DFT results

When Na$_{2}$ZnGe$_{2}$Se$_{6}$ in I4/mcm (on the r2SCAN+rVV10 structure) is calculated with DD-RSH-CAM with spin-orbit coupling, the computed band gap E$_{g}$ is 2.8 eV. In the lab, Na2ZnGe2Se6 (tetragonal) shows a band gap of 2.36 eV.
We ran RPBE on Rb2CuCl4 in Cmce and found that its spin contribution to the Cu magnetic moment is 0.52 Bohr magnetons.
We ran MS2 on iridium disulfide in Pnma and found that its E$_{form}$ is -0.3 eV atom⁻¹. In the lab, it shows a formation enthalpy of -138 kJ/mol.
We ran B3LYP on β-potassium chromate (remark: the highest polar mode's) and found that its zone-center TO phonon frequency is 963 1/cm.
When yttrium gallium garnet (Y$_{3}$Ga$_{5}$O$_{12}$) is calculated with HSE06, the E$_{form}$ is -2.7 eV atom⁻¹.
We ran r²SCANh on Ba$_{4}$B$_{11}$O$_{20}$F in Cmc2$_{1}$ (on the r2SCAN structure) and found that its computed lowest direct bandgap is 6.44 eV.
When B2 ScAg is calculated with vdW-DF-cx, the E$_{form}$ is -0.3 eV atom⁻¹. Measurements on ScAg (Pm-3m) find a formation enthalpy of -52.5 kJ/mol.
We ran RPBE on TlHgCl$_{3}$ in Pnma (remark: it relaxed far from the starting structure) and found that its cell volume per atom is 44 Å³ per atom.
When neodymium vanadate in I4$_{1}$/amd (on the r2SCAN structure) is calculated with mTASK (remark: 4f levels left out), the computed lowest direct bandgap is 4.23 eV. As measured, NdVO4 (I41/amd) has an optical gap of 3.72 eV (at room temperature, by reflectance and optical absorption, on a single crystal).
We ran r²SCAN on barium orthotitanate in P2$_{1}$/c and found that its computed band gap E$_{g}$ is 4.8 eV.
When rock-salt YbS in Fm-3m is calculated with PBE0, the electronic contribution to the dielectric constant is 6.03.
When rutile nickel fluoride in P4$_{2}$/mnm is calculated with rVV10, the cell volume per atom is 11 Å³ per atom. In the lab, it shows a volume of 11.12 Å³/atom (diffraction).
When ordered Ba$_{0.9}$Sr$_{0.1}$TiO$_{3}$ in P4 is calculated with LDA (remark: of the electrons alone, at long wavelengths), the refractive index (RI) is 2.53 and the birefringence is 0.0921.
We ran vdW-DF2 on zinc-blende HgSe in F-43m and found that its c$_{33}$ is 39.2 GPa, its c$_{44}$ is 15.4 GPa and its c$_{66}$ is 15.4 GPa. As measured, it has a C44 of 22.7 GPa (ultrasonic wave velocities).
When LiOH in P4/nmm is calculated with rev-vdW-DF2, the computed lowest direct bandgap is 4.11 eV.
When half-Heusler ErPdSb is calculated with PBE, the lattice parameter a is 6.562 Å. In the lab, ErPdSb (F-43m) shows a = 6.472 Å (single crystal, single-crystal X-ray diffraction).
When fluorite-type strontium chloride is calculated with vdW-DF-cx, the zone-center TO phonon frequency is 143 1/cm. Experimentally, it has a zone-centre TO phonon of 138 cm⁻¹ (single crystal, 300 K, from classical oscillator fit to measured reflectivity, far-infrared reflectivity).
When potassium metaborate in R$\bar{3}$c is calculated with optB86b-vdW, the E$_{form}$ is -2.4 eV atom⁻¹. In experiments on KBO2 (R-3c), the formation enthalpy is -981.6 kJ/mol (298.15 K).
When half-Heusler HfCoSb in F$\bar{4}$3m is calculated with revPBE, the computed lowest direct bandgap is 1.82 eV.
We ran PET-MAD (a learned potential that was trained on r²SCAN), at its own relaxed structure and not DFT's on hexagonal Laves phase YOs$_{2}$ and found that its E$_{form}$ is -0.3 eV atom⁻¹. In experiments on YOs2 (P63/mmc), the formation enthalpy is -74.4 kJ/mol, or -0.257 eV/atom (powder, direct synthesis calorimetry at 1473 K).
We ran r²SCAN on CsSbSe$_{2}$ in P2$_{1}$/c and found that its cell volume per atom is 37 Å³ per atom. In the lab, it shows a volume of 35.65 Å³/atom (diffraction).
We ran HSE06 on perovskite YTiO3 in Pnma and found that its lattice parameter a is 5.699 Å, its cell length b is 7.591 Å and its c-axis length is 5.317 Å. As measured, YTiO3 (Pnma) has a = 5.679 Å (293 K, diffraction, on the paper's own axes).
When marcasite-type osmium diantimonide is calculated with revPBE, the E$_{form}$ is 0.0 eV atom⁻¹. When OsSb2 (Pnnm) is measured, the formation enthalpy is -22.2 kJ/mol, or -0.0767 eV/atom (powder, high-temperature direct synthesis calorimetry).
We ran B3LYP on tetragonal PbTiO3 in P4mm (remark: it relaxed far from the starting structure) and found that its computed band gap E$_{g}$ is 3.8 eV.
When barium in Im$\bar{3}$m is calculated with vdW-DF3-opt2, the longitudinal acoustic velocity (v$_{L}$) is 2.14 km/s, the speed of sound (shear) is 1.25 km/s and the Debye temperature θ$_{D}$ is 102 K. Measurements on Ba (Im-3m) find a longitudinal speed of sound of 2080 m/s (bcc, 293 K), a transverse speed of sound of 1160 m/s, or 1.16 km/s (W type (bcc)) and a Debye temperature of 110 K (low temperature).
We ran HSE06 on triclinic copper tungstate in P$\bar{1}$ (on the r2SCAN structure) and found that its computed band gap E$_{g}$ is 3.5 eV. In experiments on it, the optical gap is 2.3 eV (from a fit that assumes an indirect gap, at room temperature, by optical absorption, on a single crystal).
When Be2SiO4 in R-3 is calculated with LDA, the electronic contribution to the dielectric constant is 2.90.
We ran r²SCAN0 on ordered Ba$_{0.5}$Sr$_{0.5}$TiO$_{3}$ in Fm$\bar{3}$m and found that its computed band gap E$_{g}$ is 4.4 eV. Experiment gives Ba0.5Sr0.5TiO3 (alloy, Pm-3m) an optical gap of 3.2 eV (film, spin-coated at 8000 rpm on Si(100), annealed 850 C, reflectance Tauc plot).
When indium arsenide is calculated with HSE06, the c$_{33}$ is 83.9 GPa, the c$_{44}$ is 39.4 GPa and the c$_{66}$ is 39.4 GPa. As measured, it has a C44 of 39.59 GPa.
When B1 strontium telluride is calculated with HSE06+D3, the isotropic shear modulus is 24.5 GPa, the tensile modulus (isotropic) is 60.8 GPa, the orientation-averaged Poisson's ratio is 0.240, the c$_{11}$ is 99.8 GPa, the c$_{12}$ is 8.7 GPa and the c$_{13}$ is 8.7 GPa.
We ran RPBE on cubic Laves phase YFe$_{2}$ and found that its net spin moment is 1.2 μB per atom. When it is measured, the saturation moment per atom is 1 μB (10 K, saturation magnetisation).
When zirconium trisulfide in P2$_{1}$/m is calculated with MS2, the computed band gap E$_{g}$ is 1.4 eV. In experiments on it, the optical gap is 2.2 eV (ZrSe3 type, optical absorption).